At the r²SCAN level, TiW2 in Fmmm, #69 (remark: without LO-TO splitting) shows a highest phonon wavenumber at q = 0 (without LO–TO splitting) of 255 cm^-1. According to GGA-PBEsol, LiSrGaP2 in I-4m2, #119 (under uniaxial strain of -1% in the [110] direction) (remark: without LO-TO splitting) has a highest phonon wavenumber at q = 0 (without LO–TO splitting) of 453 cm^-1. According to GGA-PBEsol, In2PSb in P-4m2 (remark: without LO-TO splitting) has a highest phonon wavenumber at q = 0 (without LO–TO splitting) of 213 cm^-1. According to GGA-PBEsol, ZrTiO4 in Pnc2 (remark: without LO-TO splitting) has a highest phonon wavenumber at q = 0 (without LO–TO splitting) of 782 cm^-1. Experiment gives ZrTiO4 (zirconium titanate, Zr/Ti disordered, Pbcn) a highest zone-centre phonon of 790 cm⁻¹ (powder, Raman spectroscopy). According to r²SCAN, Ge3Si in R3m, #160 (remark: without LO-TO splitting) has a highest phonon wavenumber at q = 0 (without LO–TO splitting) of 403 cm^-1. At the GGA-PBEsol level, TaMoC2 in P4/mmm (remark: without LO-TO splitting) shows a highest phonon wavenumber at q = 0 (without LO–TO splitting) of 607 cm^-1. According to GGA-PBEsol, BaSrTi2O6 in Cm (+2% biaxial strain in the (001) plane, other dimensions held) (remark: without LO-TO splitting) has a highest phonon wavenumber at q = 0 (without LO–TO splitting) of 694 cm^-1. According to MACE-MPA-0 (machine-learned potential), CaMg4Zr in P-6m2, #187 (remark: without LO-TO splitting) has a highest phonon wavenumber at q = 0 (without LO–TO splitting) of 305 cm^-1. At the SevenNet-l3i5 (machine-learned potential) level, AgGa4 in P-6m2, #187 (remark: without LO-TO splitting) shows a highest phonon wavenumber at q = 0 (without LO–TO splitting) of 140 cm^-1. At the PET-OMat-S+D3(BJ) (machine-learned potential) level, a sheet of InGaSSe (+3% biaxial strain in its plane) (remark: without LO-TO splitting) shows a highest phonon wavenumber at q = 0 (without LO–TO splitting) of 277 cm^-1. At the PET-OMat-S (machine-learned potential) level, Ti2IrPdSi4 in Pm, #6 (remark: without LO-TO splitting) shows a highest phonon wavenumber at q = 0 (without LO–TO splitting) of 396 cm^-1. At the SevenNet-0 (machine-learned potential) level, Pb2TiSnO6 in Pmm2, #25 (remark: without LO-TO splitting) shows a highest phonon wavenumber at q = 0 (without LO–TO splitting) of 682 cm^-1. According to MACE-MPA-0 (machine-learned potential), trigonal BaSi2 in P-3m1 (remark: without LO-TO splitting) has a highest phonon wavenumber at q = 0 (without LO–TO splitting) of 346 cm^-1. As measured, BaSi2 (orthorhombic, Pnma) has a highest zone-centre phonon of 486 cm⁻¹ (film, Raman microscopy). At the MACE-MPA-0+D3(BJ) (machine-learned potential) level, SnSi7C8 in P3m1, #156 (remark: without LO-TO splitting) shows a highest phonon wavenumber at q = 0 (without LO–TO splitting) of 874 cm^-1. At the MACE-MPA-0 (machine-learned potential) level, Na3Ca2Cl7 in I4/mmm, #139 (remark: without LO-TO splitting) shows a highest phonon wavenumber at q = 0 (without LO–TO splitting) of 297 cm^-1. At the DFT-LDA level, rutile HfO2 in P42/mnm (remark: without LO-TO splitting) shows a highest phonon wavenumber at q = 0 (without LO–TO splitting) of 818 cm^-1. As measured, HfO2 (P21/c) has a highest zone-centre phonon of 773 cm⁻¹ (Raman scattering). According to GGA-PBEsol, WB2 in P6/mmm (on the lattice of MgB2) (remark: without LO-TO splitting) has a highest phonon wavenumber at q = 0 (without LO–TO splitting) of 787 cm^-1. At the DFT-LDA level, rutile SnO2 in P42/mnm, #136 (under uniaxial strain of +1.5% in the [001] direction) (remark: without LO-TO splitting) shows a highest phonon wavenumber at q = 0 (without LO–TO splitting) of 746 cm^-1. Measurements on unstrained SnO2 (P42/mnm) find a highest zone-centre phonon of 781 cm⁻¹ (Raman). According to GGA-PBE, In2PAs in P-4m2 (-3% biaxial strain in the (001) plane) (remark: without LO-TO splitting) has a highest phonon wavenumber at q = 0 (without LO–TO splitting) of 293 cm^-1. At the PET-OMat-S (machine-learned potential) level, Hg2Zn2S3Se in P3m1, #156 (remark: without LO-TO splitting) shows a highest phonon wavenumber at q = 0 (without LO–TO splitting) of 312 cm^-1. According to GGA-PBEsol, 2H-GaSb (under uniaxial strain of -1% in the [11-20] direction) (remark: without LO-TO splitting) has a highest phonon wavenumber at q = 0 (without LO–TO splitting) of 223 cm^-1. Experimentally, unstrained GaSb (zinc blende, F-43m) has a highest zone-centre phonon of 225.6 cm⁻¹ (Raman scattering). At the SevenNet-l3i5 (machine-learned potential) level, ScLaO3 in R32, #155 (remark: without LO-TO splitting) shows a highest phonon wavenumber at q = 0 (without LO–TO splitting) of 559 cm^-1. According to MACE-MPA-0 (machine-learned potential), SnGe in P63mc, #186 (remark: without LO-TO splitting) has a highest phonon wavenumber at q = 0 (without LO–TO splitting) of 190 cm^-1. According to GGA-PBEsol, Mn2OS in P21/m, #11 (remark: without LO-TO splitting) has a highest phonon wavenumber at q = 0 (without LO–TO splitting) of 408 cm^-1. At the DFT-LDA level, ScInN2 in R-3m, #166 (-1.2% (0001) biaxial strain) (remark: without LO-TO splitting) shows a highest phonon wavenumber at q = 0 (without LO–TO splitting) of 608 cm^-1. According to GGA-PBEsol, L12 Cu3Ag (+1% (001) biaxial strain) (remark: without LO-TO splitting) has a highest phonon wavenumber at q = 0 (without LO–TO splitting) of 233 cm^-1. According to optB88-vdW, Li3NbS4 in P-43m (+2.25% biaxial strain in the (001) plane, other dimensions held) (remark: without LO-TO splitting) has a highest phonon wavenumber at q = 0 (without LO–TO splitting) of 478 cm^-1. At the MACE-MPA-0 (machine-learned potential) level, Cu2O in Pn-3m, #224 (under uniaxial strain of +3% in the [110] direction) (remark: without LO-TO splitting) shows a highest phonon wavenumber at q = 0 (without LO–TO splitting) of 596 cm^-1. Experiment gives unstrained Cu2O (Pn-3m) a highest zone-centre phonon of 637 cm⁻¹ (Γ4- (Γ15-) mode). According to vdW-DF-cx, NiCuZn2 in Pmmm, #47 (+2.4% (010) biaxial strain) (remark: without LO-TO splitting) has a highest phonon wavenumber at q = 0 (without LO–TO splitting) of 258 cm^-1. At the SevenNet-l3i5 (machine-learned potential) level, Au4Ge3Si3 in P-6m2, #187 (remark: without LO-TO splitting) shows a highest phonon wavenumber at q = 0 (without LO–TO splitting) of 198 cm^-1. At the PET-MAD-S 1.6 (machine-learned potential) level, a 2D form of MoSeTe (both in-plane lattice constants changed by +1%) (remark: without LO-TO splitting) shows a highest phonon wavenumber at q = 0 (without LO–TO splitting) of 311 cm^-1. According to GGA-PBEsol, AlBN2 in R3m, #160 (under uniaxial strain of -0.5% in the [0001] direction) (remark: without LO-TO splitting) has a highest phonon wavenumber at q = 0 (without LO–TO splitting) of 1031 cm^-1.